Computed values

Sn₂Te₃ (R3̄m), freestanding sheet, 3 monolayers by DFT (LDA) (remark: doubtful) -> energy of cleavage 0.31 J/m2
CdS (cadmium sulfide) (R3m), (112̄0) face, film thickness 8.2 Å by TASK -> calculated minimum direct band gap 3.208 eV [expt.: bulk CdS (P63mc): band gap = 2.42 eV (bulk)]
FeYb₂S₄ (I4₁/amd), copper replacing iron, 1 out of 4 by PBEsol+SOC (remark: doubtful; 4f moments left out) -> electronic DOS in a window of about ±0.4 eV centered on the Fermi energy 0.393 states/eV per atom, M_tot per cell 12.98 μ_B, maximum local spin moment 3.294 μ_B, largest absolute orbital contribution to an atom's magnetic moment 0.089 μ_B
MoWS₂Te₂ (P2/m), freestanding sheet, 3 monolayers by rVV10 (remark: doubtful) -> ionization potential (IP) 3.85 eV
Ga₄V₈BC₃ (R3m) by DFT (LDA) (remark: doubtful: it includes the strain energy of another functional's geometry) -> ΔHf -0.52 eV/atom
Sr2SnO4 (P42/ncm), Hf substituting for Sn, 1 in 4 by DFT-HSE06 -> calculated largest energy gap near the Fermi level 4.786 eV, calculated energy gap between occupied and unoccupied states 4.786 eV [expt.: undoped Sr2SnO4 (Cmce): optical gap = 4.6 eV (roughly, at an unstated temperature, by optical absorption)]
Mg6ZrS8 (I4/mmm), P substituting for S (6-fold site), 1 in 16 by DFT-HSE06 -> calculated energy gap between occupied and unoccupied states 0.000 eV
Fe₄YSi₂ (P4₂/mnm) by DFT-PBEsol -> magnetic moment per atom 0.49 μB per atom